Simulation summary

With RPBE+D3, we obtain for AlGa₂InO₆ (R3) a calculated lowest direct bandgap of 2.643 eV.
Calculations on LiBiTiSnO6 (R3) (+2.25% uniaxial strain along [11-20], other dimensions held) with HSEsol yield a calculated lowest direct bandgap of 3.546 eV.
Calculations on O₄PbTiZn (I4mm) with SCAN yield a calculated lowest direct bandgap of 0.699 eV.
Calculations on AlInO₃ (R3c) with HSE06@PBE yield a calculated lowest direct bandgap of 3.800 eV.
Calculations on Ga₂O₇PSc (Cm) (uniaxially strained by +1.5% along [010]) with GGA-PBE yield a calculated lowest direct bandgap of 4.297 eV.
With revPBE, we obtain for ordered Ge₀.₂₅Si₀.₇₅ (R3m) ((0001) in-plane biaxial strain of +4.5%, no out-of-plane cell relaxation) a calculated lowest direct bandgap of 0.316 eV.
Calculations on Li2TaNbO6 (R3) with revPBE yield a calculated lowest direct bandgap of 3.558 eV.
Calculations on a two-dimensional crystal of SSc₂SeTe with PBE+SOC yield a calculated lowest direct bandgap of 1.072 eV.
With GGA-PBE, we obtain for AlO₆ScY₂ (I4/m) (4 GPa) a calculated lowest direct bandgap of 3.389 eV.
Calculations on MgTiS3 (P1) with GGA-PBEsol (remark: doubtful: the gap is so narrow that the bands may be crossed or inverted) yield a calculated lowest direct bandgap of 0.197 eV.
Calculations on trigonal Se with HSEsol yield a calculated lowest direct bandgap of 1.092 eV. Experiment gives it a smallest direct gap of 1.95 eV (at an unstated temperature).
Calculations on Ge₂O₈SiSn (P2/m) with PBE+D3(BJ) yield a calculated lowest direct bandgap of 1.579 eV.